Computed values

Crystal & Symmetry & Case & lab value & Functional & Remark & Calculated VBM–CBM gap [eV] \\
\hline
rubidium hexafluoronickelate(IV) (Rb2NiF6) & Fm-3m, no. 225 & lattice fixed to that of Cs2NiF6 & - & HSE & - & 4.46 \\
Sr2Nb2S7 & Cmc21, no. 36 & - & - & TASK & - & 0.73 \\
cadmium cyanamide (CdCN2) & R-3m, no. 166 & uniaxial strain ∥ [11-20]: -0.75% & - & HISS & - & 4.22 \\
Ta2Se & P4/nmm, no. 129 & uniaxial strain ∥ [100]: +2.4% & unstrained Ta2Se (P4/nmm): band gap = 0 eV (a metal, no gap) & HSE06+D3(BJ) & - & 0.00 \\
KMgPCl6 & P312, no. 149 & +3.6% isotropic strain within the (10-10) plane & - & HSE & - & 4.13 \\
Ag2CdGeSe4 & I-42m & on the lattice of Ag2CdSnSe4 & - & HLE17 & - & 0.58 \\
BeCu2SiSe4 & I-42m, no. 121 & - & - & r²SCAN & - & 1.00 \\
In2Al3As2Sb3 & R3m, no. 160 & - & - & evGW@r2SCAN & doubtful: the result may have an error that comes from the set-up or the analysis & 1.10 \\
VRu3B & Pm-3m, no. 221 & - & - & r2SCAN+rVV10 & - & 0.00 \\
AuNCO & Cmcm, no. 63 & lattice fixed to that of AgNCO & - & HSE06+D3 & doubtful: it relaxed to a cell whose proportions differ from the given one's by over 8% & 2.03 \\
CrRe3Fe2Al2 & Fmmm, no. 69 & - & - & optB88-vdW & - & 0.00 \\
Cr3Si-type Nb3Pt & - & - & band gap = 0 eV (A15, a metal, no gap) & MS1 & - & 0.00 \\
BaSrNb2O6 & Fm-3m, no. 225 & P = 7.5 GPa & - & HSE & - & 0.00 \\
Co2ZnGe2 & P-3m1, no. 164 & - & - & HSEsol & - & 0.00 \\
ordered In0.75Al0.25 & Cmmm, no. 65 & - & - & optPBE-vdW & - & 0.00 \\
RbPtO6Cl & P312, no. 149 & - & - & AM05 & - & 1.69 \\